crystal	space group	system	functional	remark	result	experiment
pyrite-type SiO2	-	1.5 GPa	BKS (force field)	without LO-TO splitting	highest optical phonon frequency at Γ 1110 cm⁻¹	SiO2 (P42/mnm) at ambient pressure: highest zone-centre phonon = 966.2 cm⁻¹ (Raman)
Sr3PbO4	Amm2	-	GW (G0W0@PBE)	-	computed smallest valence-to-conduction band gap at the same k-point 2.703 eV	-
monoclinic Zr2CoSi2	C2/m, no. 12	+1.6% [010] uniaxial strain, lateral dimensions fixed	r²SCAN	-	density of states within about 0.2 eV of the Fermi energy 0.674 states/eV per atom; E_strained − E_unstrained 3.318 meV per atom; stress along the uniaxial loading direction (positive for tension) 4.147 GPa	-
orthorhombic TiCuZnCd	Pmmm, no. 47	-	MS-B86bl	-	density of states within about 0.2 eV of the Fermi energy 0.713 states/eV per atom	-
tetragonal CrNi4	I4/m, no. 87	-	PET-OMat-S (machine-learned potential)	without LO-TO splitting	highest optical phonon frequency at Γ 283 cm⁻¹	-
hexagonal SrIr3Ga2	P6/mmm, no. 191	-	GGA-PBEsol	-	Hill-averaged shear modulus G_H 79.77 GPa; VRH-averaged elastic modulus E 206.6 GPa; C11 258.4 GPa; C12 94.52 GPa; C13 130.4 GPa; C33 298.1 GPa	-
rhombohedral Zr2PdAl3	R-3m, no. 166	uniaxial strain ε = +1.5% along [1-100]	r²SCAN	without LO-TO splitting	highest optical phonon frequency at Γ 442 cm⁻¹	-
tetragonal Sc3Ni2Zn	P4/mmm, no. 123	(100) in-plane biaxial strain of +2.4%	GGA-PBEsol	-	V/N 17 Å³/atom	-